Computed values

TiTaRu2 (space group P4/mmm), +0.5% biaxial strain in the (001) plane | r2SCAN (remark: doubtful: the average over energy may be far from the value at the Fermi level itself, and can even change the other way) | density of states within about 0.2 eV of the Fermi energy: 0.742 states/eV per atom
Hf$_2$CoNi$_3$Si$_4$ (space group C222), -1% uniaxial strain along [100] | PBEsol | density of states within about 0.2 eV of the Fermi energy: 0.562 states/eV per atom | spin polarisation of the electronic states near the Fermi level: 6.96 % | largest atomic spin magnetic moment: 0.435 μ_B | strain energy: 0.970 meV per atom | stress along the uniaxial loading direction (positive for tension): -2.283 GPa
PdAuAgBi (space group R$\bar{3}$m) | MACE-MPA-0 (machine-learned potential) | mean atomic volume: 20.0 Å3/atom
γ-AgI | LDA | calculated band gap: 1.04 eV [lab value: band gap 2.8 eV (zincblende)]
AlLa (space group Pm-3m) | PBEsol | K$_0$: 55 GPa
AgPt$_7$ (space group Fm$\bar{3}$m) | PET-OMat-S (machine-learned potential) | K$_0$: 224 GPa
cubic CdSe (space group F$\bar{4}$3m) | PBEsol0 | calculated minimum direct band gap: 1.796 eV [lab value: band gap 1.7 eV (sphalerite, 300 K, direct)]
Fe$_{14}$CoNi (space group Cmmm), +2% biaxial strain in the (001) plane | EAM (force field) | mean atomic volume: 12.0 Å3/atom
ReSTe (space group R3m) | PBE+D3(BJ) | mean atomic volume: 20.1 Å3/atom [lab value: ReSTe (F-43m): volume 21.11 Å³/atom (296 K, diffraction)]
IrNbS$_4$, two-dimensional (2D) nanosheet | revPBE | calculated band gap: 0.19 eV
Ca$_3$CdO$_4$ (space group Cmmm) | PBEsol (remark: without LO-TO splitting) | highest phonon wavenumber at q = 0 (without LO–TO splitting): 468 cm-1
hcp Li, -1% uniaxial strain along [11-20] | PBE (remark: without LO-TO splitting) | highest phonon wavenumber at q = 0 (without LO–TO splitting): 300 cm-1
LiBiO$_3$ (space group R$\bar{3}$c), at 8 GPa | PBEsol | relative volume change: -5.846 %
VNbC$_2$ (space group R$\bar{3}$m) | LDA | formation enthalpy: -0.58 eV per atom
ordered Cd$_{0.5}$Mg$_{0.5}$ (space group P$\bar{6}$m2) | PBE | density of states within about 0.2 eV of the Fermi energy: 0.328 states/eV per atom | isotropic shear modulus μ (Hill approximation): 14.63 GPa | E$_{VRH}$: 39.30 GPa | C$_{11}$: 54.56 GPa | C$_{12}$: 33.31 GPa | C$_{13}$: 30.91 GPa
Nb$_2$Se$_5$ (space group I4/mmm) | MACE-MPA-0 (machine-learned potential) | formation enthalpy: -0.28 eV per atom
skutterudite LaRu$_4$P$_{12}$ | LDA | lowest optical phonon frequency at Γ (imaginary shown as negative): 96.91 cm-1
HfSiC2 (space group P63mc) | PBE (remark: doubtful: it includes the strain energy of another functional's geometry) | formation enthalpy: -0.05 eV per atom
GeHf$_5$N$_8$ (space group Pm) | vdW-DF2 (remark: doubtful) | m$_h$* (harmonic average over directions): 1.556 m0
SnSiO4 (space group P21) | r2SCAN | mean atomic volume: 14.6 Å3/atom
Mo3C2P (space group R32) | PET-OMat-S (machine-learned potential) | formation enthalpy: -0.11 eV per atom
PtSnSe (space group P2$_1$3) | MACE-MPA-0 (machine-learned potential) | mean atomic volume: 21.6 Å3/atom
GaB$_4$P$_5$ (space group Cm) | LAK (remark: doubtful: it includes the strain energy of another functional's geometry) | formation enthalpy: -0.35 eV per atom
wurtzite AlN, +1.5% biaxial strain in the (0001) plane, other dimensions held | GW (G₀W₀@PBEsol) | calculated band gap: 5.43 eV [lab value: unstrained AlN (wurtzite, P63mc): band gap 6.2 eV (300 K, direct)]
BaNCOCl (space group P2$_1$/m) | PBEsol (remark: doubtful: it includes the strain energy of another functional's geometry) | formation enthalpy: -1.61 eV per atom
tetragonal BaTiO$_3$ (space group P4mm), +0.8% biaxial strain in the (100) plane | PET-OMAD-S (machine-learned potential) | mean atomic volume: 12.9 Å3/atom [lab value: unstrained BaTiO3 (P4mm): volume 12.85 Å³/atom (diffraction)]
Ag2Se (space group Fm-3m), -2.4% biaxial strain in the (001) plane | PBE (remark: without LO-TO splitting) | highest phonon wavenumber at q = 0 (without LO–TO splitting): 76 cm-1
cubic SrTiO$_3$, +4.5% biaxial strain in the (001) plane, other dimensions held | LDA (remark: without LO-TO splitting) | highest phonon wavenumber at q = 0 (without LO–TO splitting): 510 cm-1 [lab value: unstrained SrTiO3 (cubic perovskite, Pm-3m): highest zone-centre phonon 546 cm⁻¹ (earlier experimental reports)]
Pb$_2$HfTiO$_6$ (space group Fm$\bar{3}$m), +2.25% biaxial strain in the (001) plane, other dimensions held | PBEsol | avg. NN distance r$_{NN}$: 2.166 angstrom | shortest bond length from Pb to its first coordination sphere: 2.869 angstrom | longest Pb bond length in the first coordination shell: 2.901 angstrom
MoS$_2$, two-dimensional (2D) nanosheet, -2.4% biaxial strain in its plane | PBE | CBM depth below vacuum: 4.04 eV
Sn$_2$GeTe$_3$ (space group P$\bar{3}$m1), +1.6% biaxial strain in the (10-10) plane | PBEsol | mean atomic volume: 29.6 Å3/atom
ordered ZrS$_{1.5}$Se$_{0.5}$, two-dimensional (2D) nanosheet | PBEsol | formation enthalpy: -1.51 eV per atom